Calculated properties

In the lab, CaS (Fm-3m) shows a band gap of 4.5 eV. According to GW (G0W0@PBE), oldhamite (CaS) has a calculated VBM–CBM gap of 4.2 eV.
At the r2SCAN meta-GGA level, ZnCu2 (I4/mmm) (remark: without LO-TO splitting) shows a highest optical phonon frequency at Γ of 198 cm⁻¹.
At the DFT (PBE) level, CsAuCuCl3 (Ama2) (ε_[100] = -1.6%, uniaxial) shows an average volume per atom of 32 A^3/atom.
As measured, unstrained Al2O3 (phase not stated) has a band gap of 8.8 eV. According to GW (G0W0@PBE), Al2O3 (R3m) (ε_biax = +0.75% in the (0001) plane) has a calculated VBM–CBM gap of 6.5 eV.
According to DFT-LDA, a freestanding sheet of TiTe2 (ε_biax = +2.4% in plane) has an E_vac − EF of 5.1 eV.
According to DFT (PBE), PdIrSi2 (P21/m) has a ΔEf of -0.6 eV/atom.
At the PET-OMAD-S (machine-learned potential) level, Au7Pd3Sn2Bi3 (P3m1) shows an average volume per atom of 21 A^3/atom.
At the DFT (PBE) level, Fe2CoNi5 (Pmmm) (-0.8% biaxial strain in the (100) plane) shows an electronic density of states near the Fermi level (within about 0.2 eV) of 0.649 states/eV per atom, a spin polarisation in the vicinity of the Fermi level of -54.64 % and a largest atomic spin magnetic moment of 2.772 Bohr magnetons.
According to DFT-LDA, Rb4SnS4 (P-43m) has a calculated Eg^dir of 1.920 eV.
At the DFT (PBEsol) level, PdNiGe2 (Pmn2_1) (ε_[001] = +1%, uniaxial) shows an average volume per atom of 15 A^3/atom.
At the r²SCAN+D3(BJ) level, In4Ga2P3As3 (Cm) shows a me* of 0.05 m0.
At the DFT-LDA level, SnSi5Ge6 (Pmm2) (-0.75% uniaxial strain along [010]) shows an average volume per atom of 21 A^3/atom.